With DFT (r2SCAN), we obtain for Y₅SiSe₅(100) in C2/m, no. 12 (thickness t = 6.1 Å) a surface energy per unit area of 1.31 J/m². Calculations on PdCaGe₂ in Cmcm, no. 63 with PET-MAD-S 1.6 (machine-learned potential) yield an arithmetic mean of the Voigt and Reuss shear moduli of 36.54 GPa, a Young's modulus (Voigt–Reuss–Hill average) of 94.35 GPa, a maximum zone-centre phonon frequency ω_max of the modelled cell of 223.7 cm^-1, a Poisson's ratio (Voigt–Reuss–Hill average) of 0.291, a longitudinal wave speed cL in a polycrystal of 4.389 km s⁻¹ and a transverse sound velocity vt of the polycrystalline aggregate of 2.383 km s⁻¹. With r2SCAN+D4, we obtain for the (110) surface of Li2O in P42/mnm (9.1 Å film) a calculated energy band gap of 2.48 eV. In experiments on bulk Li2O (Fm-3m), the optical gap is 6.6 eV (optical absorption). With hybrid DFT (HSE06), we obtain for SnCd₂Se₄ in I4̄, no. 82 an a-axis length of 5.868 Å, a unit-cell parameter c of 11.90 Å, a ρ_calc of 5.343 g cm⁻³, a mean NN distance of 2.581 Å and an average distance between Se and its 3 nearest neighbours of 2.631 Å. With DFT (PBEsol), we obtain for CsAgTeS3 in P21/c (remark: doubtful) a hole effective mass mh* harmonically averaged over directions of 0.935 m_e. Calculations on a Pt dopant on a Ga site (PtGa) in digallium pentatelluride in I4/m, no. 87 (substituted fraction x = 1/8) with hybrid DFT (HSE06) (remark: doubtful: it includes the strain energy of another functional's geometry) yield a substitution energy E_sub of 1.87 eV. Calculations on Au₂SbTe in R3̄m, no. 166 with DFT (PBEsol) yield a mean atomic volume of 22.9 A^3/atom. With r2SCAN+D3(BJ), we obtain for Sc7TaPt2Pd4Zn2 in Cm (middle pair) an electronic DOS in a window of about ±0.4 eV centered on the Fermi energy of 0.678 states/eV per atom. With PBEsol+DMFT, we obtain for Ag₃Co₅ in P3m1, no. 156 a largest long-lived d-shell local moment in the paramagnetic state of 1.589 μB and a largest instantaneous d-electron local moment of 1.859 μB. With DFT (r2SCAN), we obtain for a Na dopant on a W site (NaW) in AlWO₄ in Cmmm, no. 65 (substituted fraction x = 1/4) an a-axis length of 6.355 Å, a lattice parameter b of 6.559 Å, a unit-cell parameter c of 2.950 Å, an average distance from the impurity site to the 6 nearest atoms of 2.158 Å and a lattice volume change on a per-atom basis of 3.122 %. With LAK, we obtain for Hf2TiSi2 in C2/m (remark: doubtful: it includes the strain energy of another functional's geometry) an enthalpy of formation of -0.65 eV/atom. With DFT (PBEsol), we obtain for NbRbCl₆ in R3̄, no. 148 a bulk modulus B0 of 11 GPa. With optB86b-vdW, we obtain for a Ga dopant on an Al site (GaAl) in B2 iron monoaluminide (substituted fraction x = 1/16) an electronic DOS in a window of about ±0.4 eV centered on the Fermi energy of 1.133 states/eV per atom, a spin polarization near the Fermi level of -45.04 %, a net magnetic moment of the simulation cell (spin only) of 10.05 μB and a maximum local spin moment of 1.248 μB. Calculations on Pt₂FeTi in I4/mmm, no. 139 with DFT (LDA) yield an electronic DOS in a window of about ±0.2 eV centered on the Fermi energy of 0.701 states/eV per atom, a Fermi-surface average of vF of 3.640 10⁵ m/s, a spin polarization near the Fermi level of -38.00 % and a maximum local spin moment of 2.448 μB. With DFT (PBEsol), we obtain for Mo₅VNb₂ in I4/mmm, no. 139 an enthalpy of formation of -0.09 eV/atom. With SevenNet-0 (machine-learned potential), we obtain for a Pb dopant on an Ag site (PbAg) in AgIrSc₂ in P4/mmm, no. 123 (substituted fraction x = 1/8) a substitution energy E_sub of 0.30 eV.